Computed values

| crystal | symmetry | system | measured | functional | mean atomic volume [Å³/atom] |
|---|---|---|---|---|---|
| Hg₂ZnTe₃ | Imm2, no. 44 | uniaxial [010] strain of +3% | - | DFT (PBE) | 35 |
| delta′-Ti₂N | - | -2.4% biaxial strain parallel to (001) | unstrained Ti2N (I41/amd): volume 12.58 Å³/atom (diffraction) | GFN1-xTB (tight binding) | 12 |
| TiSiN₂O | Cc, no. 9 | uniaxial [001] strain of +0.5% | - | SevenNet-0 (machine-learned potential) | 15 |
| Heusler TiCo₂Mn | Fm3̄m, no. 225 | - | - | SevenNet-0 (machine-learned potential) | 13 |